At the PBEsol level, a (100)-oriented CaCu₂Al₂ surface (I4/mmm, No. 139) (d_slab = 4.1 Å) shows a specific surface energy of 1.19 J m⁻².
In experiments on bulk CuS2 (Pa-3), the band gap is 0 eV (a metal, no gap). At the HSE06 level, the (112̄0) surface of copper disulfide (CuS₂) (R3̄m, No. 166) (d_slab = 12.7 Å) shows a calculated bandgap of 0.00 eV.
At the HISS+SOC level, In₂Ga₂PSb₃ (P3m1, No. 156) (remark: doubtful: so small a gap may close between the k-points) shows a calculated bandgap of 0.06 eV.
According to HSE06+D3(BJ), an atomically thin sheet of HfNb₂Te₆ (C2/m, No. 12) (1 layer thick) (remark: doubtful: it includes the strain energy of another functional's geometry) has a formation enthalpy of -0.41 eV/atom.
According to SOGGA, the (110) surface of LaYAg2 (Fm-3m) (5.2 Å film) has an E_vac − EF of 2.91 eV.
At the PBEsol level, a (010)-oriented ordered In₀.₅Ga₀.₅P surface (Cm, No. 8) (d_slab = 8.0 Å) shows a specific surface energy of 0.74 J m⁻².
According to r2SCAN+SOC, Ta₂NbWC₄ (R3m, No. 160) has a density of states within about 0.2 eV of the Fermi energy of 0.334 states/eV per atom.
According to r2SCAN, ZrMnZn3Cu (R3m) has a bulk modulus K of 113 GPa.
At the r2SCAN level, Hf₂CSb (P6₃/mmc, No. 194) shows a length of lattice vector a of 3.424 angstrom, a unit-cell parameter c of 13.67 angstrom, a calculated density of 11.75 g/cc, an average nearest-neighbor distance of 2.475 angstrom and a minimum interatomic distance of 2.309 angstrom.
At the PBEsol level, a neutral arsenic monovacancy (V(As)) in B₃P₂As (P3m1, No. 156) (24-atom host supercell) shows an average outward relaxation of the first-neighbor shell around the defect of 0.132 angstrom and a largest host-atom relaxation distance of 0.132 angstrom.
According to HSE06, cesium-site potassium (K(Cs)) in CsF₂ (I4/mmm, No. 139) (sublattice concentration 1/18) has a calculated widest band gap in the vicinity of the Fermi level of 3.617 eV and a calculated HOMO-LUMO energy gap ΔEHL of 3.617 eV.
At the r2SCAN level, the (001) surface of Y2FeC2 (C2/m) (11.3 Å film) shows a calculated bandgap of 0.00 eV.
According to r2SCAN, a neutral platinum antisite on the tin site (Pt(Sn)) in TiPt₆Sn (P4/mmm, No. 123) (32-atom host supercell) has an average outward relaxation of the first-neighbor shell around the defect of -0.010 angstrom and a largest host-atom relaxation distance of 0.025 angstrom.
At the HSE06 level, zirconium-site titanium (Ti(Zr)) (9-fold site) in Zr₃Ga₅ (Cmcm, No. 63) (sublattice concentration 1/12) shows a density of states within about 0.4 eV of the Fermi energy of 0.305 states/eV per atom.
At the HSE03 level, gallium-site nickel (Ni(Ga)) in Ti₂GaN (P6₃/mmc, No. 194) (sublattice concentration 1/8) shows a density of states within about 0.4 eV of the Fermi energy of 0.353 states/eV per atom.
At the LDA level, arsenic-site bismuth (Bi(As)) in arsenic tritelluride (As₂Te₃) (P1̄, No. 2) (sublattice concentration 1/18) shows a substitution energy of -0.21 eV.